Simulation summary

In experiments on TiSe2 (P-3m1) at ambient pressure, the volume is 21.80 Å³/atom (diffraction). Calculations on titanium diselenide (P4_2/nmc) (at 2 GPa) with MACE-MPA-0 (machine-learned potential) yield a mean atomic volume of 20.2 Å^3/atom.
With LDA, we obtain for SrCaHf2O6 (I-42m) ((001) plane strained biaxially by -3.6%) a mean atomic volume of 12.1 Å^3/atom.
With PBE+U, we obtain for La2Mn2SnO9 (C2/m) a mean atomic volume of 13.2 Å^3/atom.
With LDA, we obtain for BaPb2Sn3O9 (P4/mmm) a mean atomic volume of 13.4 Å^3/atom.
With rVV10, we obtain for Sn2SSe (Pmn2_1) (at 6 GPa) a mean atomic volume of 24.0 Å^3/atom.
When HgY (Pm-3m) is measured, the volume is 24.96 Å³/atom (diffraction). With MACE-MPA-0 (machine-learned potential), we obtain for HgY (Pm-3m) a mean atomic volume of 25.9 Å^3/atom.
With GGA-PBE, we obtain for Ho2FeC4 (Ibam) a mean atomic volume of 12.8 Å^3/atom.
With LDA, we obtain for VTiSi2 (Cmmm) a mean atomic volume of 13.1 Å^3/atom.
Calculations on CdZnSSe (P3m1) (at 4 GPa) with Stillinger-Weber (force field) yield a mean atomic volume of 22.4 Å^3/atom.
Calculations on OsFe2Rh11C6 (Cm) with GGA-PBE yield a mean atomic volume of 11.6 Å^3/atom.
Calculations on Zr3CN2 (C2/m) with SevenNet-l3i5 (machine-learned potential) yield a mean atomic volume of 12.6 Å^3/atom.
Calculations on SrAl2ZrO6 (P4/mmm) with r2SCAN+rVV10 yield a mean atomic volume of 9.9 Å^3/atom.
In the lab, SrTiO3 (Pm-3m) at ambient pressure shows a volume of 11.85 Å³/atom (diffraction). With optB88-vdW, we obtain for strontium titanate (Pm-3m) (at 20 GPa) a mean atomic volume of 11.1 Å^3/atom.
Calculations on TaVSe5 (I4mm) (at 1 GPa) with CHGNet 0.3.0 (machine-learned potential) yield a mean atomic volume of 37.4 Å^3/atom.
Calculations on PdPtAl4 (R-3m) (at 7.5 GPa) with PET-MAD-S 1.6 (machine-learned potential) yield a mean atomic volume of 16.3 Å^3/atom.
Measurements on ZrN (Fm-3m) find a volume of 11.99 Å³/atom (diffraction). Calculations on zirconium nitride (P6_3/mmc) with rSCAN yield a mean atomic volume of 12.0 Å^3/atom.